Calculations on SnCdS2 (space group P4mm, tetragonal) with DFT-PBE (remark: doubtful: it includes the strain energy of another functional's geometry) yield a formation energy from the elements of -0.25 eV per atom.

Calculations on rhombohedral double perovskite TaBiBa2O6 with RPBE (remark: doubtful: it includes the strain energy of another functional's geometry) yield a formation energy from the elements of -2.37 eV per atom.

With DFT-r2SCAN, we obtain for Ge2Sb2SeTe4 (space group Cm, monoclinic) a formation energy from the elements of -0.06 eV per atom.

With r2SCAN+rVV10, we obtain for SnGe2C (space group P3m1) a formation energy from the elements of 0.52 eV per atom.

Calculations on MnHgTe2 (space group P-3m1, trigonal) with DFT (LDA) (remark: doubtful: it relaxed to a cell whose proportions differ from the given one's by over 8%) yield a formation energy from the elements of -0.05 eV per atom.

Calculations on Y2InVO7 (space group Cm) with DFT-PBEsol yield a formation energy from the elements of -2.79 eV per atom.

With DFT-PBEsol, we obtain for Mn3Co6Zn2Sb (space group P-3m1) (remark: doubtful: it includes the strain energy of another functional's geometry) a formation energy from the elements of -0.03 eV per atom.

Calculations on HfSiN2O (space group Cc, monoclinic) with DFT-PBEsol yield a formation energy from the elements of -1.95 eV per atom.

Calculations on Re2GaCsO6 (space group P4/mmm, tetragonal) with RPBE (remark: doubtful: it includes the strain energy of another functional's geometry) yield a formation energy from the elements of -1.15 eV per atom.

With DFT (LDA), we obtain for In4BaGe3 (space group P4/mmm, tetragonal) a formation energy from the elements of -0.18 eV per atom.

With DFT-PBEsol, we obtain for Al4InBN6 (space group P3m1, trigonal) a formation energy from the elements of -0.97 eV per atom.

With MACE-MPA-0 (machine-learned potential), we obtain for ordered Ir2Ge0.5Si0.5 (space group R-3m, rhombohedral) a formation energy from the elements of -0.28 eV per atom.

Calculations on thallium thiogallate (space group P-6m2, hexagonal) with PBE+D3(BJ) yield a formation energy from the elements of -0.41 eV per atom.

With DFT-PBE, we obtain for SrLiP (space group P-62m, hexagonal) a formation energy from the elements of -0.98 eV per atom.

With PBE+D3(BJ), we obtain for PbSiAs2 (space group P3m1, trigonal) a formation energy from the elements of 0.14 eV per atom.

With DFT-PBE, we obtain for AgLi4F5 (space group I4/mmm, tetragonal) (remark: doubtful: it includes the strain energy of another functional's geometry) a formation energy from the elements of -2.43 eV per atom.

Calculations on PbAl2ZrO6 (space group P4/mmm) with DFT-PBEsol yield a formation energy from the elements of -2.56 eV per atom.

Calculations on PbSnS2 (space group Pmn2_1, orthorhombic) with DFT (LDA) (remark: doubtful: it includes the strain energy of another functional's geometry) yield a formation energy from the elements of -0.55 eV per atom.

Calculations on Zn5Pt5Sr2 (space group Amm2, orthorhombic) with DFT-PBE (remark: doubtful: it includes the strain energy of another functional's geometry) yield a formation energy from the elements of -0.60 eV per atom.

Calculations on CdCsAs3O6 (space group R3, rhombohedral) with DFT (LDA) (remark: doubtful: it includes the strain energy of another functional's geometry) yield a formation energy from the elements of -1.42 eV per atom.

With DFT-PBE, we obtain for Ta2WSi6 (space group C222) a formation energy from the elements of -0.40 eV per atom.

With DFT-PBEsol, we obtain for Al4AsN3 (space group Cm) a formation energy from the elements of -0.88 eV per atom.

With DFT (LDA), we obtain for ZrPt2NiSi4 (space group Pm) (remark: doubtful: it includes the strain energy of another functional's geometry) a formation energy from the elements of -0.54 eV per atom.

Calculations on ordered Mg0.2Cd0.2Zn0.6O (space group R3m, rhombohedral) with DFT-PBE yield a formation energy from the elements of -1.54 eV per atom.

Calculations on Al2ScYN4 (space group R-3m, rhombohedral) with DFT-PBE (remark: doubtful: it includes the strain energy of another functional's geometry) yield a formation energy from the elements of -1.53 eV per atom.

When ZrTiO4 (orthorhombic alpha-PbO2 type, disordered, Pbcn) is measured, the formation enthalpy is -2015 kJ/mol (powder, 298 K, oxide-melt solution calorimetry with tabulated oxide enthalpies). With PBE+D3(BJ), we obtain for ordered Zr0.5Ti0.5O2 (space group P-3m1, trigonal) a formation energy from the elements of -3.01 eV per atom.

Calculations on ordered PbS0.25Se0.375Te0.375 (space group Pmm2, orthorhombic) with DFT-PBE yield a formation energy from the elements of -0.47 eV per atom.

Calculations on BiCoS3 (space group P4mm) with rev-vdW-DF2 yield a formation energy from the elements of -0.29 eV per atom.

With DFT-PBEsol, we obtain for a sheet of MoW2S3Se3 a formation energy from the elements of -0.78 eV per atom.

Calculations on Al2RhRu (space group Pm, monoclinic) with SevenNet-l3i5 (machine-learned potential) yield a formation energy from the elements of -0.94 eV per atom.

With SCAN, we obtain for Hf2ZrPb3O9 (space group Amm2, orthorhombic) (remark: doubtful: it includes the strain energy of another functional's geometry) a formation energy from the elements of -2.83 eV per atom.

Calculations on ordered W0.5Mo0.5SeTe (space group P3m1, trigonal) with MACE-MPA-0 (machine-learned potential) (remark: doubtful: it includes the strain energy of another functional's geometry) yield a formation energy from the elements of -0.36 eV per atom.